DFT results

r2SCAN gives NbO4Sb (space group No. 14) (starting from the P21/c structure) (remark: without LO-TO splitting) a highest-frequency Γ mode without LO–TO splitting of 893 1/cm. SevenNet-0 (machine-learned potential) gives F6FeLiNa2 (space group No. 164) (remark: without LO-TO splitting) a highest-frequency Γ mode without LO–TO splitting of 586 1/cm. PBEsol gives ilmenite-type O3SnZn (under biaxial strain of +1.5% in the (0001) plane) an energy relative to the unstrained structure of 5.310 meV atom⁻¹ and a mean in-plane stress (negative in compression) of 5.089 GPa. LDA gives AgIn (space group No. 156) (ε_[0001] = +0.8%, uniaxial) a computed electronic band gap of 0.00 eV. PBEsol predicts that YScN2 (space group C2/m) (+3% biaxial strain in the (001) plane) has a volume of 13.4 Å3/atom. PBEsol predicts that Au3B2C2Mn (space group No. 187) (fixed MnRh3B2C2 cell) has an average DOS within approximately ±0.2 eV of the Fermi level of 0.345 states/eV per atom, a near-EF spin polarization of -25.31 % and a highest spin moment of any atom of 1.271 μB. MACE-MPA-0 (machine-learned potential) gives HgPb6Se8Zn (space group No. 10) a volume of 30.2 Å3/atom. PBEsol predicts that ordered Si2.5Ge0.5N4 (space group No. 6) (ε_[100] = -0.75%, uniaxial) has a lattice constant a of 7.621 Å, a length of lattice vector b of 2.941 Å, a length of lattice vector c of 7.706 Å, a density of 3.592 g cm⁻³, a ⟨dNN⟩ of 1.740 Å and a min. N–1NN distance of 1.721 Å. HSE06@PBE predicts that Ca2SiO4 (space group P63mc) has a computed electronic band gap of 4.93 eV. PBE+D3(BJ) gives GaSe (space group No. 216) a density of 4.350 g cm⁻³, a ⟨dNN⟩ of 2.642 Å, a lattice constant a of 6.101 Å and a min. NN distance for Ga of 2.642 Å. Measurements on GaSe (phase not stated) find a density of 5.03 g/cm³ (298 K). vdW-DF-cx gives C2K2Pd (space group No. 164) (ε_[0001] = +2.4%, uniaxial) an energy relative to the unstrained structure of 10.54 meV atom⁻¹ and an axial stress under uniaxial loading (tensile positive) of 5.616 GPa. PET-OMat-S (machine-learned potential) predicts that Cd3PbSe4 (space group No. 221) has a volume of 25.4 Å3/atom. r2SCAN predicts that Cu2NiSn (space group No. 216) (under 10 GPa) has a volume of 12.7 Å3/atom. In the lab, Cu2NiSn (Fm-3m) at ambient pressure shows a volume of 13.26 Å³/atom (diffraction). PBE predicts that Al2Cu3Fe (space group No. 62) has a highest spin moment of any atom of 1.970 μB. r2SCAN gives half-Heusler BiPtY a polycrystalline shear modulus in the Voigt-Reuss-Hill approximation of 45.78 GPa, a modulus of elasticity (Hill average) of 118.6 GPa, a C11 of 157.4 GPa, a C12 of 66.29 GPa, a C44 of 45.92 GPa and a Poisson's ratio from the Hill-averaged bulk and shear moduli of 0.295. r2SCAN gives C5Mo2TaW2 (space group No. 187) (ordered P-6m2 structure with 13% unlike-atom pairs) an average DOS within approximately ±0.4 eV of the Fermi level of 0.276 states/eV per atom. PBE+U predicts that Ni3O12SrV4 (space group No. 2) has a computed k-mesh bandgap (can be wider than the actual bandgap, values under 0.1 eV given as 0) of 1.06 eV. PET-OMAD-S+D3(BJ) (machine-learned potential) predicts that WMoS4 (space group P-6m2) (+2% biaxial strain in the (0001) plane) has a lowest Γ-point phonon frequency excluding acoustic modes (imaginary reported as negative) of 35.13 1/cm. LDA gives a sheet of InGaSe2 (+1.5% biaxial strain in its plane) a computed electronic band gap of 1.09 eV. PBEsol predicts that TlIn (space group R-3m) has a density of 9.933 g cm⁻³, a ⟨dNN⟩ of 3.353 Å, a lattice constant a of 3.356 Å, a length of lattice vector c of 16.42 Å and a mean distance between the thallium site and the 6 closest atoms of 3.353 Å. PBEsol gives CoFeNiPt (space group No. 47) an average DOS within approximately ±0.2 eV of the Fermi level of 0.720 states/eV per atom, a near-EF spin polarization of -42.43 % and a highest spin moment of any atom of 2.830 μB. MACE-MPA-0+D3(BJ) (machine-learned potential) gives HfS8Sn2Zr (space group No. 12) (ε_[010] = +0.5%, uniaxial) a volume of 22.9 Å3/atom. PET-OMAD-S (machine-learned potential) predicts that Si8VW3 (space group No. 10) has a volume of 13.2 Å3/atom. PBEsol predicts that AgIn2N (space group No. 123) has an E_f of 0.71 eV/atom.